First-principles data

With HSE06 hybrid DFT, we obtain for Li₂AuSb (space group No. 216) a volume per atom of 17.5 Å3/atom. In the lab, it shows a volume of 16.71 Å³/atom (diffraction). With r2SCAN meta-GGA, we obtain for TiAl3-type NbGa₃ a volume per atom of 15.7 Å3/atom. In experiments on it, the volume is 15.65 Å³/atom (293 K, diffraction). Calculations on Lu₃Tl₅ (space group No. 63) with r2SCAN meta-GGA yield a volume per atom of 25.5 Å3/atom. Calculations on Ba₄P₂Te (space group No. 166) with r2SCAN+rVV10 yield a volume per atom of 38.9 Å3/atom. Calculations on NaMgAlF₆ (space group No. 4) with r2SCAN meta-GGA yield a volume per atom of 11.5 Å3/atom. With DFT (PBE), we obtain for BaMnVF₆ (space group No. 146) a volume per atom of 16.0 Å3/atom. Calculations on KCuP (space group P63/mmc) with r2SCAN meta-GGA yield a volume per atom of 22.6 Å3/atom. With r2SCAN+U, we obtain for Mn₂PdF₆ (space group No. 162) a volume per atom of 13.1 Å3/atom. Calculations on MnIrAl (space group No. 119) with DFT (PBE) yield a volume per atom of 16.8 Å3/atom. With r2SCAN+D4, we obtain for IrTeBr (space group No. 186) a volume per atom of 26.0 Å3/atom. With r2SCAN meta-GGA, we obtain for lanthanum triiodide (LaI₃) (space group No. 11) a volume per atom of 43.9 Å3/atom. Calculations on ZrNb₃ (space group No. 123) with r2SCAN meta-GGA yield a volume per atom of 19.3 Å3/atom. Calculations on Ag2CuVTe4 (space group P-42m) with r2SCAN meta-GGA yield a volume per atom of 30.2 Å3/atom. Calculations on WCoSi (space group No. 62) with r2SCAN meta-GGA yield a volume per atom of 12.3 Å3/atom. Calculations on FeCoPt (space group No. 164) with r2SCAN meta-GGA yield a volume per atom of 13.1 Å3/atom. With r2SCAN+U, we obtain for BaMn₃O₄ (space group No. 121) a volume per atom of 14.9 Å3/atom.